First-principles data

YLuO2H2 (P-4m2) by MACE-MPA-0 (machine-learned potential) => lowest optical phonon at the zone centre (negative if imaginary) 81.74 cm⁻¹
Ga5Al2P3Sb4 (R3m), +1.5% biaxial strain in the (0001) plane by r2SCAN => lowest optical phonon at the zone centre (negative if imaginary) 31.60 cm⁻¹
InGa2AlN2As2 (Pm) by r2SCAN => lowest optical phonon at the zone centre (negative if imaginary) 56.18 cm⁻¹
HfFeIrAl (F-43m) by MACE-MPA-0 (machine-learned potential) => lowest optical phonon at the zone centre (negative if imaginary) 156.1 cm⁻¹
SrPdP (I41md), uniaxial ε_[100] = -1.5%, ε_⊥ = 0 by PBEsol => lowest optical phonon at the zone centre (negative if imaginary) 104.5 cm⁻¹
MgCu2GeSe4 (I-42m), ε_[001] = -1.5%, uniaxial by r2SCAN => lowest optical phonon at the zone centre (negative if imaginary) 59.41 cm⁻¹
β-cristobalite-type GeO2 (I-42d), +2% biaxial strain in the (001) plane by r2SCAN => lowest optical phonon at the zone centre (negative if imaginary) 148.2 cm⁻¹, mean lattice thermal conductivity at 300 K 10.91 W/(m K), lattice thermal conductivity across the c axis at 300 K 12.67 W/(m K), lattice thermal conductivity along the c axis at 300 K 7.400 W/(m K), mean lattice thermal conductivity at 300 K with a single isotope of each element 11.05 W/(m K) [measured: GeO2 (P42/mnm): thermal conductivity 52.9 W/(m K) (film, 1100 nm, along c, 300 K, time-domain thermoreflectance)]
cesium niobate (R3m), at the lattice parameters of TlNbO3 by HSE12 => lowest optical phonon at the zone centre (negative if imaginary) 176.4 cm⁻¹
Sc4In3N7 (R3m) by PBEsol => lowest optical phonon at the zone centre (negative if imaginary) 65.75 cm⁻¹, mean electronic relative permittivity 9.849, long-wavelength refractive index (mean over directions) 3.138
Mg4GeTe3S2 (Cm) by MACE-MPA-0 (machine-learned potential) => lowest optical phonon at the zone centre (negative if imaginary) -104.7 cm⁻¹
Sn3Se2Te (C2/c) by r2SCAN => lowest optical phonon at the zone centre (negative if imaginary) -59.25 cm⁻¹
Ti2GeO (R3m) by r2SCAN => lowest optical phonon at the zone centre (negative if imaginary) 103.7 cm⁻¹